Computed values

r²SCAN predicts that the (001) surface of Mg₅Ga₂ (C2/c, No. 15) (6.8 Å thick film) (remark: doubtful: it includes the strain energy of another functional's geometry) has an E_surf of 0.80 J m-2. r²SCAN+rVV10 gives the (100) surface of RuCoNi (I4mm) (10.2 Å film) a theoretical E_gap of 0.00 eV. HSE predicts that Ca₅SbP₂ (I4/mcm, No. 140) has a N(E) within ~0.4 eV of EF of 0.250 states/eV per atom. HSE predicts that an In-on-Mg substitution (site 1 of 3) in MgTe (R3m, No. 160) (1/21 substitution) has a cell length a of 4.594 Å, a cell length c of 33.62 Å, an average distance from the dopant site to its 4 nearest neighbors of 2.987 Å and a change in average atomic volume of 1.109 %. HSE12s gives the (100) surface of SrZn₂AlSi (I4mm, No. 107) (4.2 Å thick film) a theoretical E_gap of 0.00 eV. r²SCAN predicts that a Sn-on-Ti substitution (site 1 of 3) in Ti₁₀Ga₆N (P-31m, No. 162) (1/20 substitution) has a cell length a of 7.595 Å, a cell length c of 5.270 Å, an average distance from the dopant site to its 8 nearest neighbors of 2.758 Å and a change in average atomic volume of 1.062 %. GGA-PBEsol gives a (0001) film of Pt2AuSn4 (about 9 Å thick (on the ordered crystal's own axes), with Al for the outermost Sn) a work function φ of 4.57 eV. r²SCAN+D3(BJ)-ATM+SOC predicts that a Hf-on-Ti substitution (site 2 of 2) in Ti₃C₂N (C2/m, No. 12) (1/15 substitution) (remark: doubtful: it includes the strain energy of another functional's geometry) has a substitution energy of 0.25 eV. r²SCAN+D3(BJ) predicts that a Se-on-S substitution (next to 2 Ta and 1 W) in Ta₃WS₆Te₂ (P1, No. 1) (1/24 substitution) (remark: doubtful: it includes the strain energy of another functional's geometry) has a substitution energy of 0.49 eV. OFR2 gives a neutral vacancy on the N sublattice (site 2 of 3) in Ti₈C₃N₄ (C2/m, No. 12) (30 atoms per supercell) a N(E) within ~0.4 eV of EF of 0.496 states/eV per atom. DFT-LDA gives Cu2MnSiS4 (I-42m) a largest atomic spin magnetic moment of 4.567 μB. Experiment gives Cu2MnSiS4 (Pmn21) an ordered moment of 4.1 μB (for Mn, 2 K, neutron powder diffraction). HSE gives the (11-20) surface of InAl₂NAs₂ (P3m1, No. 156) (9.6 Å thick film) an electron affinity χ of 4.32 eV. r²SCAN+SOC predicts that the (11-20) surface of BaPd₂Au (R-3m, No. 166) (11.6 Å thick film) has an E_surf of 0.95 J m-2. r²SCAN+rVV10 predicts that a neutral C-on-N antisite in HgC4N2H4Br2 (C2/m) (26-atom cell, from the pure elements) (remark: doubtful: it includes the strain energy of another functional's geometry) has an energy of formation of 1.88 eV. OFR2 gives a neutral vacancy on the Sr sublattice (9-fold site) in Sr₃Pd₂As₃ (P2₁/m, No. 11) (32 atoms per supercell) a N(E) within ~0.4 eV of EF of 0.452 states/eV per atom. SevenNet-0 (machine-learned potential) gives a S-on-O substitution (next to 6 Sr) in Sr₃CaO₄ (Pm-3m, No. 221) (1/16 substitution) a substitution energy of 3.01 eV. r²SCAN gives an Ir-on-Si substitution (10-fold site) in Nb₅Si₃ (Fmmm, No. 69) (1/12 substitution) a N(E) within ~0.4 eV of EF of 0.429 states/eV per atom. r²SCAN+SOC predicts that a neutral Ca-on-La antisite (site 1 of 4) in CaLa9Y2 (P4/mmm) (24-atom cell, from the pure elements) (remark: doubtful: it includes the strain energy of another functional's geometry) has an energy of formation of -0.03 eV. r²SCAN+SOC gives W substituting for Ta in TaRhNiZn (I-4m2) (1 in 8) (remark: doubtful: it includes the strain energy of another functional's geometry) a substitution energy of 1.53 eV. SevenNet-l3i5 (machine-learned potential) gives the (11-20) surface of NaScS2 (R-3m) (5.6 Å film) an E_surf of 0.82 J m-2. HSE gives a neutral vacancy on the Ta sublattice in Ta₂WV₃C₆ (C2/m, No. 12) (24 atoms per supercell) a N(E) within ~0.4 eV of EF of 0.294 states/eV per atom. r²SCAN predicts that NpSi₂ (C2/c, No. 15) has a N(E) within ~0.4 eV of EF of 0.796 states/eV per atom and a largest atomic spin magnetic moment of 3.692 μB. r²SCAN+D3(BJ) gives neutral I on the Mg site in Mg₂VI₆ (P-31m, No. 162) (27-atom cell, μi = μi(pure element)) (remark: doubtful) an energy of formation of 5.29 eV. MACE-MPA-0 (machine-learned potential) predicts that Hf2RuSi2 (P4/mbm) (remark: without LO-TO splitting) has a highest phonon wavenumber at q = 0 (without LO–TO splitting) of 397 cm⁻¹. HISS gives TlGeSbBr₆ (P312, No. 149) a theoretical direct gap Eg,dir of 3.040 eV. vdW-DF predicts that a neutral vacancy on the Sn sublattice (site 1 of 2) in HfSn₂PtS₈ (P3m1, No. 156) (36 atoms per supercell) has a theoretical energy gap between occupied and unoccupied states of 0.000 eV. MS-PBEl gives the (11-20) surface of Pt₂PdGe₄ (R-3m, No. 166) (7.9 Å thick film) a N(E) within ~0.2 eV of EF of 0.396 states/eV per atom. HSE06+D3(BJ) gives a sheet of Nb2AgF12 (P-1) (1 layer) a N(E) within ~0.2 eV of EF of 0.373 states/eV per atom. r²SCAN gives neutral Ta on the Rh site in Ta₄Rh₃ (P6/mmm, No. 191) (28-site supercell, μ_Ta at the Ta-rich limit) an energy of formation of 0.28 eV. r²SCAN predicts that VSiSb (P4/nmm, No. 129) has a N(E) within ~0.4 eV of EF of 0.248 states/eV per atom. r²SCAN predicts that Bi substituting for Mn in MnFe2Al (I4/mmm) (1 in 8) (remark: doubtful: the moment doesn't fit the electron count, so bands are partly filled on this k-mesh) has a net spin magnetisation per cell of 2.482 μB and a largest atomic spin magnetic moment of 2.837 μB. TM gives the (10-10) surface of WRu₅ (P-62m, No. 189) (16.3 Å thick film) a N(E) within ~0.2 eV of EF of 1.048 states/eV per atom.